{"formula": "Heusler Co₂TiSn", "experimental value": "volume = 13.91 Å³/atom (diffraction)", "xc": "rev-vdW-DF2", "volume per atom [Å³ per atom]": 13.8}
{"formula": "Cd₁₂Ge₁₇B₈O₅₈", "sg": "P4̄, #81", "xc": "HSE06+D3", "ΔH_f [eV atom⁻¹]": -1.81}
{"formula": "rocksalt thorium mononitride", "sg": "Fm3̄m, #225", "experimental value": "formation enthalpy = -391.2 kJ/mol (298.15 K, National Bureau of Standards selected value)", "xc": "r2SCAN, corrected for spin-orbit coupling", "ΔH_f [eV atom⁻¹]": -1.72}
{"formula": "rocksalt titanium mononitride", "experimental value": "a = 4.241 Å (powder, diffraction database)", "xc": "r2SCAN meta-GGA", "lattice constant a [angstrom]": 4.241}
{"formula": "cerium osmium phosphide CeOs₄P₁₂", "sg": "Im3̄, #204", "xc": "r2SCAN+D3", "shear modulus (isotropic average) [GPa]": 134, "effective isotropic Young modulus Y [GPa]": 327, "polycrystalline Poisson's ratio ν": 0.220, "single-crystal elastic constant C11 [GPa]": 378, "single-crystal elastic constant C12 [GPa]": 103, "single-crystal elastic constant C13 [GPa]": 103}
{"formula": "Magnéli phase V5O9", "sg": "P-1", "xc": "PBE+U", "spin moment per V atom [Bohr magnetons]": 1.45}
{"formula": "cubic SrF2", "sg": "Fm-3m", "experimental value": "shear modulus = 35 GPa, Young's modulus = 88 GPa (298 K), Poisson's ratio = 0.29 (cubic, 293 K, polycrystal average from single-crystal data), C11 = 124 GPa (cubic, single crystal, 298 K), C12 = 45 GPa", "xc": "r2SCAN+D3", "shear modulus (isotropic average) [GPa]": 36.0, "effective isotropic Young modulus Y [GPa]": 93.3, "polycrystalline Poisson's ratio ν": 0.296, "single-crystal elastic constant C11 [GPa]": 130, "single-crystal elastic constant C12 [GPa]": 49.6, "single-crystal elastic constant C13 [GPa]": 49.6}
{"formula": "HT-lithium cobaltate", "experimental value": "highest zone-centre phonon = 595 cm⁻¹ (rhombohedral layered, Raman spectroscopy)", "xc": "HSEsol", "remark": "without LO-TO splitting", "top zone-centre optical mode [cm-1]": 644}
{"formula": "H-form phosphorus(V) oxide", "experimental value": "formation enthalpy = -713.2 kcal/mol (hexagonal (H form), 298 K)", "xc": "HSE06 hybrid DFT", "remark": "it relaxed far from the starting structure", "ΔH_f [eV atom⁻¹]": -2.03}
{"formula": "thallium tantalum sulfide Tl₃TaS₄", "sg": "I4̄3m, #217", "experimental value": "volume = 28.20 Å³/atom (diffraction)", "xc": "OFR2", "volume per atom [Å³ per atom]": 27.9}
{"formula": "L21 Ni₂TaAl", "xc": "rVV10", "volume per atom [Å³ per atom]": 13.6}
{"formula": "potassium telluride", "sg": "Fm3̄m, #225", "experimental value": "volume = 46.50 Å³/atom (diffraction)", "xc": "B3LYP", "volume per atom [Å³ per atom]": 47.3}
{"formula": "wittichenite BiCu₃S₃", "experimental value": "BiCu3S3 (P212121): highest zone-centre phonon = 331 cm⁻¹ (film, Raman)", "xc": "r2SCAN0", "remark": "without LO-TO splitting", "top zone-centre optical mode [cm-1]": 349}
{"formula": "cobalt(II) orthosilicate", "sg": "Pnma, #62", "experimental value": "longitudinal speed of sound = 7.004 km/s (olivine, single crystal, 298 K, Hill average of single-crystal constants, resonance), transverse speed of sound = 3.621 km/s (300 K, isotropic average from elastic moduli), Debye temperature = 551 K (300 K, from elastic constants)", "xc": "PBE+U", "v_L [km/s]": 6.59, "transverse sound velocity [km/s]": 3.36, "Θ_D [K]": 500}
{"formula": "Ag₇PbP₃S₁₂", "sg": "P2₁/c, #14", "case": "r2SCAN-optimized structure", "xc": "HISS", "calculated E_g (direct) [eV]": 3.05}
{"formula": "CrB-type ScSi", "sg": "Cmcm", "xc": "BEEF-vdW", "volume per atom [Å³ per atom]": 18.0}